DFT results

[PET-OMat-S (machine-learned potential)] TlGaSeTe (Fmmm), -2% uniaxial strain along [100]: mean atomic volume = 30.0 Å^3/atom
[PBE] HfTi7Si8 (hafnium titanium silicide) (Pm, No. 6), uniaxial strain ∥ [100]: -1.6%: mean atomic volume = 15.1 Å^3/atom
[PBE+D3(BJ)] MgZn2O3 (magnesium zinc oxide) (P3m1, No. 156), (0001) in-plane biaxial strain of -0.75%: mean atomic volume = 11.9 Å^3/atom
[PET-OMat-S (machine-learned potential)] YAlN2 (yttrium aluminum nitride) (I4_1/amd, No. 141), under an applied pressure of 9 GPa: mean atomic volume = 11.4 Å^3/atom
[SevenNet-0 (machine-learned potential)] ceria (CeO2), (111) in-plane biaxial strain of +1%: mean atomic volume = 13.7 Å^3/atom; vs expt.: unstrained CeO2 (Fm-3m): volume 13.18 Å³/atom (298 K, diffraction)
[SevenNet-0 (machine-learned potential)] NaLa2FeO6 (sodium lanthanum iron oxide) (R-3, No. 148), (11-20) in-plane biaxial strain of +1%: mean atomic volume = 13.0 Å^3/atom
[MACE-MPA-0 (machine-learned potential)] HfTi2N3 (hafnium titanium nitride) (P-3m1, No. 164), (11-20) in-plane biaxial strain of -1.6%: mean atomic volume = 10.1 Å^3/atom
[PET-OMAD-S (machine-learned potential)] GaIn3N4 (P-43m): mean atomic volume = 14.4 Å^3/atom
[PBE] MnZn3 (Pm-3m) (remark: not the ground state): mean atomic volume = 13.6 Å^3/atom; vs expt.: volume 14.38 Å³/atom (diffraction)
[PET-OMAD-S+D3(BJ) (machine-learned potential)] GeHfO12Si4 (C2, No. 5), under an applied pressure of 3 GPa: mean atomic volume = 12.2 Å^3/atom
[PBEsol] rutile-type O2Si, uniaxial strain ∥ [110]: -1.2%: mean atomic volume = 7.8 Å^3/atom; vs expt.: unstrained O2Si (P42/mnm): volume 7.75 Å³/atom (diffraction)
[MACE-MPA-0 (machine-learned potential)] Mg4ZnO5 (magnesium zinc oxide) (C2/m, No. 12): mean atomic volume = 9.7 Å^3/atom